crystal  symmetry  case  theory  calculated smallest direct gap [eV]  measured
Au7 In1 O4  C2/m  -  r²SCANh  1.453  -
chalcopyrite AgInS2  I-42d  -3% biaxial strain in the (110) plane  DFT (PBEsol)  0.283  unstrained AgInS2 (chalcopyrite, I-42d): band gap = 1.9 eV
rock-salt ScN  Fm-3m  -  r2SCAN meta-GGA  1.312  smallest direct gap = 2.1 eV (rock-salt)
Cl6 In1 K3  Fm-3m  -  DFT-LDA  3.410  -
CaC2-type barium peroxide  -  -  HSE06 hybrid DFT  3.857  -
Al1 Ga5 N6  R3  -0.5% [0001] uniaxial strain  HSE06@PBE  3.577  -
Ge3 N8 Si3  Cc  (001) in-plane biaxial strain of +3%  HSE06@PBE  3.999  -
Ag1 Cd1 O4 P1  Cmcm  (001) in-plane biaxial strain of -1.5%  HSE06@PBE  3.674  -
LiGaMo2O8  P-1  -3.6% biaxial strain in the (010) plane, other dimensions held  HSE06 hybrid DFT  4.663  -
Na2 Nb1 O6 Ta1  P4/m  -  HSE06@PBE  4.098  -
cubic yttria  -  (001) in-plane biaxial strain of -3%  DFT (PBEsol)  4.159  unstrained Y2O3 (cubic, Ia-3): band gap = 5.6 eV
Mg1 O2 Zn1  Cmmm  (001) in-plane biaxial strain of -0.8%  r2SCAN meta-GGA  2.579  Mg1 O2 Zn1 (alloy, P63mc): band gap = 4.5 eV (film)
CsCuCl3  C2221  +1% biaxial strain in the (001) plane  DFT (PBEsol)  0.464  CsCuCl3 (hexagonal, P6122): optical gap = 2.2 eV (film, 298 K, direct, UV-Vis Tauc plot)
In3SbS3  R3c  on the lattice of Ag3SbS3  DFT (PBEsol)  1.103  -
Ga1 In3 P4  P-43m  -2% [110] uniaxial strain  PBE0@PBE  1.878  In0.75Ga0.25P (P63mc): band gap = 1.6 eV (nanostructure, 10 K, photoluminescence assigned to band-to-band emission)
cubic potassium hexabromostannate  -  (001) in-plane biaxial strain of +0.8%  PBE0@PBE  2.989  -
rhombohedral BFO  -  under an applied pressure of 7.5 GPa  DFT (PBEsol)  0.914  -
Ge1 In2 O7 Si1  Cm  -  PBE0@PBE  4.768  -
Pb2 S1 Se1  P3m1  -  PBEsol0  2.225  PbS0.5Se0.5 (alloy, Fm-3m): band gap = 0.33 eV (300 K)
bixbyite indium(III) oxide  -  -  r2SCAN meta-GGA  1.658  band gap = 2.8 eV (cubic)
InGa2AlO6  R3  -  DFT (PBE)  2.520  -
Ga2 In6 Se5 Te3  Pm  (001) in-plane biaxial strain of +1%  HSE06@PBE  0.391  -
B1 zinc(II) oxide  -  +2% [110] uniaxial strain  PBE0@PBE  4.284  unstrained ZnO (wurtzite, P63mc): band gap = 3.2 eV
silicon dioxide  P6<sub>2</sub>22  -  DFT-LDA  5.735  SiO2 (P42/mnm): optical gap = 8.75 eV (single crystal, 290 K, optical absorption threshold)